First-principles data

We ran LDA on monoclinic GeSiN₂O (Cm) (remark: doubtful: it includes the strain energy of another functional's geometry) and found that its enthalpy of formation is -1.4 eV/atom.

We ran optB88-vdW on Zr3TiN4 (R-3m) (remark: doubtful: it includes the strain energy of another functional's geometry) and found that its enthalpy of formation is -1.9 eV/atom.

We ran MACE-MPA-0+D3(BJ) (machine-learned potential) on hexagonal NaCl (P6₃/mmc) and found that its average volume per atom is 27 A^3/atom. When NaCl (Fm-3m) is measured, the volume is 22.43 Å³/atom (diffraction).

We ran GFN1-xTB (tight binding) on Ag and found that its bulk modulus B is 113 GPa. As measured, it has a bulk modulus of 101.2 GPa (single crystal, from literature single-crystal elastic constants).

When tetragonal Al₂AgCo (P4/mmm) is calculated with PET-OMat-S (machine-learned potential), the Voigt–Reuss–Hill shear modulus is 50.62 GPa, the Young's modulus E in the Hill approximation is 132.5 GPa, the elastic modulus C11 is 188.6 GPa, the elastic modulus C12 is 92.40 GPa, the elastic modulus C13 is 94.22 GPa and the elastic modulus C33 is 123.9 GPa.

We ran MACE-MPA-0 (machine-learned potential) on LaAlGa2O6 (R3) (remark: without LO-TO splitting) and found that its top zone-centre optical mode is 676 1/cm.

We ran HSE06@PBE on KNbO3 (Amm2) (started as Pm) and found that its calculated smallest direct gap is 4.915 eV.

When rock salt RbH (biaxial ε_∥ = -0.75%, (001) plane) is calculated with PBEsol, the electron band mass is 0.46 m₀.

We ran PBEsol on trigonal Si₂CGe (P3m1) and found that its lattice parameter along the a axis is 3.435 Å, its lattice parameter c is 11.77 Å, its ρ is 3.888 g/cm3, its nearest-neighbor distance averaged over all atoms is 2.055 Å, its minimum distance from Si to its nearest neighbors is 1.896 Å and its longest Si–X distance (X = first-shell neighbor) is 2.339 Å.

We ran PBE+U on tetragonal VFeSr₂O₆ (P4/mmm) and found that its calculated energy gap is 0.0 eV.

When LaCo2GeSi (I4mm) is calculated with SCAN (remark: doubtful: it includes the strain energy of another functional's geometry), the enthalpy of formation is -0.6 eV/atom.

We ran PBE on spinel Rh₂MnO₄ and found that its lattice parameter along the a axis is 8.658 Å, its ρ is 6.647 g/cm3, its nearest-neighbor distance averaged over all atoms is 2.052 Å, its minimum distance from O to its nearest neighbors is 2.044 Å and its longest O–X distance (X = first-shell neighbor) is 2.071 Å. In the lab, Rh2MnO4 (Fd-3m) shows a = 8.613 Å (spinel).

We ran PBEsol on cubic AgW₃ (Pm-3m) and found that its average volume per atom is 16 A^3/atom.

When hexagonal MoW₄NbC₆ (P-6m2) (biaxial ε_∥ = -2%, (0001) plane) is calculated with revPBE, the DOS near E_F (about ±0.4 eV) is 0.253 states/eV per atom.

We ran PBEsol on trigonal NiPdFe₂ (P3m1) (5 GPa) and found that its calculated energy gap is 0.0 eV.

When monoclinic VTiNb₂Se₈ (C2/m) is calculated with r²SCAN, the DOS near E_F (about ±0.4 eV) is 0.439 states/eV per atom, the spin polarization ratio near the Fermi energy is 52.71 % and the maximum spin magnetic moment on a single atom is 1.829 Bohr magnetons.